Computed values

| Formula | Space group | System | measured | Functional | Remark | Result |
|---|---|---|---|---|---|---|
| Cu<sub>3</sub>Al<sub>2</sub>InSe<sub>6</sub> | C2, #5 | - | - | HSE06+D3(BJ) | - | calculated energy band gap 1.48 eV |
| Ag<sub>9</sub>Zn<sub>2</sub>Al | P4/mmm, #123 | neutral antisite Ag on the Zn sublattice (AgZn), 24-atom supercell | - | DFT (r2SCAN) | - | average outward displacement of the defect's nearest neighbors 0.022 angstrom; max. displacement of host atoms 0.037 angstrom |
| (10-10) IrCu<sub>3</sub> surface | P6<sub>3</sub>/mmc, #194 | 13.4 Å thick layer | - | optB88-vdW | - | electronic density of states near the Fermi level (within about 0.2 eV) 0.965 states/eV per atom |
| Bi<sub>2</sub>SSe<sub>2</sub> | R3m, #160 | ultrathin sheet, number of layers: 1 | - | r2SCAN+D3(BJ) | - | cleavage energy E<sub>cl</sub> 0.32 J/m2 |
| ordered BeGe<sub>0.5</sub>Si<sub>0.5</sub>P<sub>2</sub> | I-4, #82 | substitutional Sn on the P site (SnP), on 1 of 16 sublattice sites | - | revTPSS | doubtful: it includes the strain energy of another functional's geometry | energy of substitution 2.23 eV |
| Mg<sub>3</sub>ZrIr<sub>4</sub> | P4/mmm, #123 | neutral Zr-site vacancy (VZr), 32-atom supercell | - | OFR2 | - | electronic density of states near the Fermi level (within about 0.4 eV) 0.564 states/eV per atom |
| TaVCrC<sub>2</sub> | R3m, #160 | substitutional Si on the C site (Si<sub>C</sub>) (next to 3 Ta and 3 V), on 1 of 14 sublattice sites | - | DFT (PBEsol) | - | energy of substitution 3.40 eV |
| LiCu3ZrTe4 | P-43m | - | - | DFT (PBEsol) | - | volume per atom 25.2 Å³/atom |
| Ca<sub>2</sub>IrPt<sub>3</sub>Al<sub>4</sub> | C222, #21 | substitutional Sn on the Al site (SnAl) (site 1 of 3), on 1 of 12 sublattice sites | - | SOGGA11 | - | electronic density of states near the Fermi level (within about 0.4 eV) 0.406 states/eV per atom |
| Ni<sub>2</sub>CuAl | I-4m2, #119 | substitutional Au on the Ni site (AuNi) (site 1 of 2), on 1 of 16 sublattice sites | - | DFT (PBEsol) | - | a-axis lattice constant 3.572 angstrom; c 7.204 angstrom; mean distance between the dopant and its 12 nearest neighbours 2.603 angstrom; atomic volume change ΔΩ/Ω<sub>0</sub> 2.103 % |
| Sr<sub>3</sub>Al<sub>2</sub>Si<sub>2</sub> | C2/m, #12 | substitutional Sn on the Al site (SnAl), on 1 of 10 sublattice sites | - | r2SCAN+SOC | doubtful: it includes the strain energy of another functional's geometry | energy of substitution -0.20 eV |
| NaCr<sub>3</sub>O<sub>8</sub> | C2/m, #12 | substitutional N on the O site (NO) (site 3 of 3), on 1 of 24 sublattice sites | - | PBEsol+DMFT | - | largest screened d-shell local moment in the paramagnetic phase 2.793 μ_B; max. instantaneous d moment 2.990 μ_B |
| Mo2Ir3Si4 | Imm2 | - | - | DFT (PBEsol) | - | formation energy from the elements -0.42 eV atom⁻¹ |
| Ni3InN | Pm-3m | - | - | r2SCAN-L | - | electronic density of states near the Fermi level (within about 0.4 eV) 0.443 states/eV per atom |
| (10-10) LaRu<sub>2</sub>NiGa<sub>4</sub> surface | R-3m, #166 | 3.6 Å thick layer | - | r2SCAN+rVV10 | - | workfunction 3.90 eV |
| (110) CsCl-type RhGa surface | - | 4.2 Å thick layer | - | DFT (r2SCAN) | - | avg. NN distance r<sub>NN</sub> 2.590 angstrom; vertical distance between the film's topmost and bottommost nuclei 2.247 angstrom; shortest interatomic distance 2.590 angstrom |
| ordered FrCl<sub>0.25</sub>Br<sub>0.75</sub> | Pm-3m, #221 | neutral Br self-interstitial (Br<sub>i</sub>), 32-atom supercell | - | DFT (r2SCAN) | - | total magnetization of the cell 1 μ_B; largest on-site spin moment 0.444 μ_B |
| K<sub>2</sub>AgAuZrS<sub>4</sub> | C222, #21 | - | - | r2SCAN50 | doubtful: it includes the strain energy of another functional's geometry | mixing energy relative to K<sub>2</sub>Ag<sub>2</sub>ZrS<sub>4</sub> and K<sub>2</sub>Au<sub>2</sub>ZrS<sub>4</sub> in the C222 structure 0.753 meV atom⁻¹ |
| MgCuSb | Cmc2<sub>1</sub>, #36 | substitutional Se on the Sb site (SeSb), on 1 of 8 sublattice sites | - | DFT (r2SCAN) | - | electronic density of states near the Fermi level (within about 0.4 eV) 0.163 states/eV per atom |
| AgInZrTe<sub>3</sub> | P-1, #2 | substitutional As on the Te site (AsTe) (3-fold site), on 1 of 18 sublattice sites | - | PET-OMat-S (machine-learned potential) | - | energy of substitution 0.63 eV |
| (110) MgRuNiGa surface | F-43m, #216 | 6.3 Å thick layer | - | MACE-MPA-0 (machine-learned potential) | - | surface energy 1.47 J/m2 |
| Ti<sub>2</sub>Ru<sub>3</sub>Ni<sub>2</sub>Al<sub>3</sub> | P4mm, #99 | - | - | PET-OMat-S (machine-learned potential) | - | K<sub>0</sub> 180 GPa |
| AuGaS2 | R-3m | - | - | r2SCAN+D3(BJ) | - | electron effective mass m* 0.26 mₑ |
| YLu<sub>3</sub>Sc<sub>4</sub>In<sub>2</sub>N<sub>10</sub> | C2, #5 | - | - | hybrid DFT (HSE06) | - | volume per atom 12.6 Å³/atom |
| (11-20) V<sub>2</sub>Mn<sub>3</sub>CoSi<sub>2</sub> surface | R3m, #160 | 5.9 Å thick layer | - | DFT (r2SCAN) | doubtful | net magnetic moment μ 0.57 μ_B/atom |
| Ga<sub>4</sub>BP<sub>4</sub>Sb | R3m, #160 | - | - | r2SCAN+D4 | - | formation energy from the elements -0.18 eV atom⁻¹ |
| NaBa<sub>2</sub>Ni<sub>3</sub>O<sub>6</sub> | Fmmm, #69 | neutral Ba-site vacancy (VBa) (8-fold site), 24 atoms per supercell, pure elements as reference | - | hybrid DFT (HSE06) | doubtful: it includes the strain energy of another functional's geometry | formation energy E<sub>f</sub> 8.01 eV |
| sulvanite (Cu<sub>3</sub>VS<sub>4</sub>) | - | - | band gap = 1.3 eV (infrared absorption edge) | hybrid DFT (HSE06) | - | calculated energy band gap 2.13 eV |
| KAlS2 | C2/c | neutral K vacancy, 32-atom cell, from the pure elements | - | DFT (PBEsol) | - | formation energy E<sub>f</sub> 3.72 eV |
| Mg<sub>3</sub>Y<sub>3</sub>PtSi<sub>2</sub> | P-62m, #189 | neutral antisite Pt on the Mg sublattice (PtMg), 27-atom supercell | - | DFT (PBEsol) | - | electronic density of states near the Fermi level (within about 0.4 eV) 0.448 states/eV per atom |
| CoGa2Al6 | P-62m | (10-10) surface, 11.8 Å film | - | r2SCAN+rVV10 | - | workfunction 4.38 eV |
| (001) InBr<sub>2</sub> surface | Pnna, #52 | 15.5 Å thick layer | - | hybrid DFT (HSE06) | - | calculated lowest direct band-gap energy E<sub>dir</sub> 3.599 eV |